YNi2Si2 (I4/mmm): calculated and measured properties

Volume
- calculated, PBEsol: 14.56 Å³/atom
- calculated, LAK: 15.17 Å³/atom
- calculated, r²SCAN+SOC: 14.79 Å³/atom
- calculated, r2SCAN: 14.79 Å³/atom
- calculated, BEEF-vdW: 15.07 Å³/atom
- calculated, HISS: 14.6 Å³/atom
- calculated, HSE12s: 14.69 Å³/atom
- calculated, PBE: 15.05 Å³/atom
- calculated, MACE-MPA-0 (machine-learned potential): 15.22 Å³/atom
- calculated, revTPSS: 14.56 Å³/atom
- calculated, OFR2: 14.62 Å³/atom
- calculated, PET-MAD-S 1.6 (machine-learned potential): 14.78 Å³/atom
- calculated, HSE06: 14.75 Å³/atom
- calculated, LDA: 14.17 Å³/atom
- measured: 14.97 Å³/atom (diffraction)

Lattice constant a
- calculated, PBEsol: 3.925 Å
- calculated, PBE: 3.97 Å
- calculated, r2SCAN: 3.948 Å
- measured: 3.963 Å (powder X-ray diffraction)
- measured: 3.955 Å (powder, X-ray diffraction)

Lattice constant c
- calculated, r2SCAN: 9.488 Å
- calculated, PBE: 9.552 Å
- calculated, PBEsol: 9.449 Å
- measured: 9.55 Å (diffraction)
- measured: 9.544 Å (powder X-ray diffraction)